Simulation summary

trigonal NaKZnS2 in P3m1
functional: DFT-PBEsol
mean atomic volume: 23.6 A^3/atom

tetragonal Cs2TeF4Cl2 in I4/mmm
functional: PET-MAD-S 1.6 (machine-learned potential)
mean atomic volume: 30.2 A^3/atom

orthorhombic BiPO4 in Cmcm, at 8 GPa
functional: DFT (r2SCAN)
mean atomic volume: 12.5 A^3/atom
observed: BiPO4 (P21/m) at ambient pressure: volume = 13.44 Å³/atom (diffraction)

orthorhombic MgSnAsP in I2_12_12_1
functional: DFT (r2SCAN)
mean atomic volume: 26.3 A^3/atom

Sr2GeO4 in I4/mmm
functional: PBEsol+D3(BJ)-ATM
mean atomic volume: 12.6 A^3/atom

B1 NaH
functional: DFT (r2SCAN)
mean atomic volume: 13.8 A^3/atom
observed: volume = 14.53 Å³/atom (diffraction)

orthorhombic Cs4Na2Li2TeSe3 in Fmm2, at 6 GPa
functional: hybrid DFT (HSE06)
mean atomic volume: 27.3 A^3/atom

tetragonal RePt8 in I4/mmm
functional: r²SCAN+SOC
mean atomic volume: 15.2 A^3/atom

monoclinic Cu3AuAg in C2/c
functional: BEEF-vdW
mean atomic volume: 15.0 A^3/atom

monoclinic CuC4N2H4Cl2 in C2/m, at 3 GPa
functional: HSE06+D3(BJ)
mean atomic volume: 10.3 A^3/atom
observed: CuC4N2H4Cl2 (C2/m) at ambient pressure: volume = 11.66 Å³/atom (293 K, diffraction)

tetragonal Ag8Al in I4/mmm
functional: r²SCAN+rVV10
mean atomic volume: 16.7 A^3/atom

tetragonal NbTi2InB in P4/mmm
functional: r²SCAN+SOC
mean atomic volume: 16.4 A^3/atom

monoclinic Cs3KAg2P2 in Pm
functional: PBEsol+D3
mean atomic volume: 31.1 A^3/atom

scheelite-type BaWO4, -1% (001) biaxial strain
functional: optB88-vdW
mean atomic volume: 16.6 A^3/atom

hexagonal SnSe2 in P6_3/mmc
functional: PBEsol+D3(BJ)
mean atomic volume: 23.1 A^3/atom
observed: SnSe2 (P-3m1): volume = 25.64 Å³/atom (diffraction)

W2RuCuAl8 in P312
functional: DFT (r2SCAN)
mean atomic volume: 14.6 A^3/atom

hexagonal close-packed Ti, uniaxial [0001] strain of -1%
functional: DFT (r2SCAN)
mean atomic volume: 17.2 A^3/atom
observed: unstrained Ti (P63/mmc): volume = 17.64 Å³/atom (diffraction)

monoclinic PtAuBi3 in P2_1/m
functional: optB86b-vdW
mean atomic volume: 25.9 A^3/atom

monoclinic RbKS6 in C2/m
functional: DFT (LDA)
mean atomic volume: 24.8 A^3/atom

orthorhombic Ba2CuPdSn6 in Amm2
functional: DFT (r2SCAN)
mean atomic volume: 27.1 A^3/atom

2H-SiGe
functional: WC
mean atomic volume: 21.2 A^3/atom

rhombohedral CdAlSbSe in R3m
functional: hybrid DFT (HSE06)
mean atomic volume: 29.0 A^3/atom

rhombohedral CdNiC2O6 in R-3
functional: hybrid DFT (HSE06)
mean atomic volume: 10.3 A^3/atom

monoclinic SrCaPb2TeS3 in Pm
functional: rev-vdW-DF2
mean atomic volume: 28.8 A^3/atom

MgAgPtZn in F-43m
functional: SCAN
mean atomic volume: 15.1 A^3/atom

orthorhombic Zn4SSe2Te in Amm2
functional: DFT (LDA)
mean atomic volume: 22.4 A^3/atom

Ir2Co4AlGa5 in I4/mmm
functional: hybrid DFT (HSE06)
remark: doubtful
mean atomic volume: 12.7 A^3/atom

rhombohedral MgHg2Zn4O7 in R3m
functional: MACE-MPA-0 (machine-learned potential)
mean atomic volume: 13.9 A^3/atom

Ti3Pd2 in I4/mmm
functional: BEEF-vdW
mean atomic volume: 16.4 A^3/atom

Ge in I4/mmm
functional: PET-MAD-S 1.6 (machine-learned potential)
mean atomic volume: 24.4 A^3/atom
observed: Ge (Fd-3m): volume = 22.64 Å³/atom (298 K, diffraction)

Hg3ZnS3Te in R3m
functional: PET-MAD-S 1.6 (machine-learned potential)
mean atomic volume: 26.5 A^3/atom

MgPtO3 in Cmcm
functional: hybrid DFT (HSE06)
mean atomic volume: 10.1 A^3/atom